DFT results

SrAu3 [R-3m] was studied in r2SCAN, where its V/N equals 24.1 Å^3/atom.
Within PBEsol, YBiO3 [R3c] is found to have a V/N of 15.4 Å^3/atom.
HfTiTa2Ge2 [P4mm] was studied in HISS, where its V/N equals 17.5 Å^3/atom.
CsC [Immm] was studied in r2SCAN, where its V/N equals 35.5 Å^3/atom.
Within PET-OMat-S (machine-learned potential), Ag3VTe4 [P-43m] (+2% isotropic strain within the (110) plane) is found to have a V/N of 35.0 Å^3/atom.
Within MACE-MPA-0 (machine-learned potential), Cs4AgI3 [Cmmm] (at a pressure of 8 GPa) is found to have a V/N of 38.9 Å^3/atom.
TaPd2Al [P4/mmm] (-1% isotropic strain within the (001) plane) was studied in r2SCAN, where its V/N equals 14.9 Å^3/atom.
A15 Fe [Pm-3n] was studied in PBEsol, where its V/N equals 10.9 Å^3/atom. In the lab, Fe (Im-3m) shows a volume of 11.64 Å³/atom (10 K, diffraction).